| Crystal | Space group | System | Method | Remark | Result | experimental value |
|---|---|---|---|---|---|---|
| C1 N3 Zr4 | C2/m | S(N) center (site 2 of 2), 16.7% S doping | r2SCAN+D3(BJ) | doubtful: the average over energy may be far from the value at the Fermi level itself, and can even change the other way | density of states N(E) averaged over approximately EF ± 0.4 eV 0.273 states/eV per atom | - |
| Al2 Ga2 N3 P1 | P3m1 | Si(P) center, 1 in every 4 substituted | DFT-LDA | doubtful: it includes the strain energy of another functional's geometry | substitution energy E_sub 1.49 eV | - |
| fluorite-type CoSi2 | Fm-3m | - | WC | - | density of states N(E) averaged over approximately EF ± 0.4 eV 0.360 states/eV per atom | - |
| δ-WN | - | V(W)⁰ center, 36-site supercell | GGA-PBEsol | - | mean outward NN displacement Δr around the defect 0.043 Å; maximum host-atom displacement 0.142 Å | - |
| O1 Zn1 | - | (10-10) facet, film 5.7 angstroms in thickness | GGA-PBE | - | VBM depth below vacuum 5.84 eV | ionisation energy 7.82 eV ((10-10) face) |
| Ge3 O8 Si1 | P2/m | Si(Ge)⁰ center (site 1 of 2), supercell size: 48 atoms, reference: pure elements | GGA-PBE | doubtful | defect formation enthalpy ΔHf -2.64 eV | - |
| Ga2 Si1 Te1 | P3m1 | (11-20) facet, film 8.3 angstroms in thickness | HSE06+D3(BJ) | - | computed direct band gap 1.515 eV | - |
| Ni4Bi3AsP4 | P1 | - | GGA-PBEsol | - | enthalpy of formation -0.18 eV/atom | - |